DFT results

Task: estimate the r²SCAN result for CaAuGa (Pnma).
Answer: volume 21.2 Å³/atom
When CaAuGa (Pnma) is measured, the volume is 21.31 Å³/atom (diffraction).

Task: estimate the r²SCAN+D4 result for rhombohedral Pt3Se4 (R-3m).
Answer: volume 20.1 Å³/atom

Q: What does r²SCAN give for hcp cadmium (P63/mmc)?
A: The volume is 22.1 Å³/atom.
Measurements on it find a volume of 21.59 Å³/atom (diffraction).

Task: estimate the r²SCAN result for hexagonal Au2Ga2Hg (P63/mmc).
Answer: volume 20.5 Å³/atom